Computed values

rev-vdW-DF2 gives a sheet of GeBi2Te4 (R3m) (2 layers) (remark: doubtful) a work function of 5.4 eV.
DFT-PBEsol predicts that O incorporated on the N sublattice (ON) in tetragonal Mg6N2PSb (P4/mmm) (doped with 25% oxygen) has a lattice constant a of 4.264 Å, a lattice constant c of 8.510 Å, a mean distance from the doped site to its 6 nearest neighbours of 2.161 Å and a change in volume per atom of 1.032 %.
DFT (LDA) predicts that Sn incorporated on the Al sublattice (SnAl) (site 1 of 2) in orthorhombic AlF3 (Cmcm) (1/6 substitution) (remark: doubtful: it includes the strain energy of another functional's geometry) has a substitution energy of 7.1 eV.
PET-OMAD-S (machine-learned potential) gives rhombohedral GaSbP6(11-20) (R3m) (thickness t = 18.2 Å) a surface energy of 0.4 J/m².
AM05 predicts that the (001) surface of Ta (Im-3m) (11.5 Å film) has a density of states within about 0.2 eV of the Fermi level of 1.085 states/eV per atom.
DFT-PBE gives rhombohedral Hf2Zr2N3 (R3m) an energy of formation of -1.5 eV per atom.
DFT-PBEsol predicts that monoclinic SnSi2Ge3 (P2) has a lattice constant a of 5.737 Å, a lattice constant b of 5.747 Å and a lattice constant c of 9.030 Å.
DFT-PBEsol predicts that monoclinic PtCu(100) (C2/m) (thickness t = 6.6 Å) has a surface energy of 2.1 J/m².
DFT-HSE06 gives the (101) surface of bct C (I4/mmm) (4.3 Å film, hydrogen-capped) a calculated smallest direct gap of 4.635 eV. Experiment gives bulk C (diamond, Fd-3m) a smallest direct gap of 7.3 eV (Γ25'v to Γ15c).
PBE+D3(BJ) predicts that an atomically thin sheet of rhombohedral BiSbTe3 (R3m) (2-layer slab) has a cleavage energy of 0.5 J/m².
r2SCAN+D3(BJ)-ATM predicts that Ge incorporated on the As sublattice (GeAs) (site 2 of 2) in monoclinic In2Ga5P5As2 (Cm) (1/6 substitution) has a calculated widest gap near the Fermi level of 0.604 eV and a calculated gap between filled and empty levels of 0.000 eV.
DFT-HSE06 gives Ag substituting for Cd (site 2 of 6) in Cd2SSe (P3m1) (5.56% Ag) (remark: doubtful) a net spin moment of the cell of 0.000 μB and a largest spin moment on one atom of 0.000 μB.
DFT (LDA) predicts that triclinic Hf2SiGeO8 (P-1) has a volume of 10 Å³ per atom.
GW (G₀W₀@PBE) predicts that orthorhombic YScAlInN4 (Pmm2) has a calculated band gap of 2.4 eV.
HSE03 gives a neutral O vacancy in stishovite (SiO2) (P42/mnm) (24-atom cell) a calculated widest gap near the Fermi level of 4.607 eV and a calculated gap between filled and empty levels of 4.607 eV. As measured, undoped SiO2 (P42/mnm) has an optical gap of 8.75 eV (single crystal, 290 K, optical absorption threshold).
MACE-MPA-0 (machine-learned potential) predicts that tetragonal ZrGeSb(101) (P4/nmm) (thickness t = 3.5 Å) has a surface energy of 1.0 J/m².
AM05 predicts that cubic V12FeCoNi2 (Fm-3) has a volume of 12 Å³ per atom.
rev-vdW-DF2 predicts that a neutral Mo self-interstitial (Mo(i)) in trigonal TiMoS2Se2 (P3m1) (cell size N_atoms = 24) has a density of states within about 0.4 eV of the Fermi level of 0.399 states/eV per atom.
rev-vdW-DF2 predicts that a neutral S antisite on the W site (SW) (next to 6 S) in hexagonal WSSe (P-6m2) (cell size N_atoms = 24) has a mean outward shift of the defect site's first shell of neighbours of 0.043 Å and a largest shift of a host atom of 0.073 Å.
DFT-PBEsol gives the neutral Rb vacancy (VRb) in cubic RbW2O6 (Fm-3m) (cell size N_atoms = 36) (remark: doubtful) a density of states within about 0.4 eV of the Fermi level of 0.131 states/eV per atom.
DFT-r2SCAN predicts that ScInO3 (R-3) has a hole mass (harmonic mean over directions) of 1.825 m_e.
r2SCAN+rVV10 predicts that Ga incorporated on the Ge sublattice (GaGe) (6-fold site) in monoclinic CoNi3Ge2Si2 (Pm) (doped with 12.5% gallium) has a density of states within about 0.4 eV of the Fermi level of 0.289 states/eV per atom.
HSE06@PBE predicts that trigonal ordered Ge0.25Si0.75(11-20) (P3m1) (3.9 Å film with H-terminated surfaces) has an electron affinity of 2.3 eV.
SevenNet-l3i5 (machine-learned potential) predicts that monoclinic Ga6PN5 (Cm) has a volume of 13 Å³ per atom.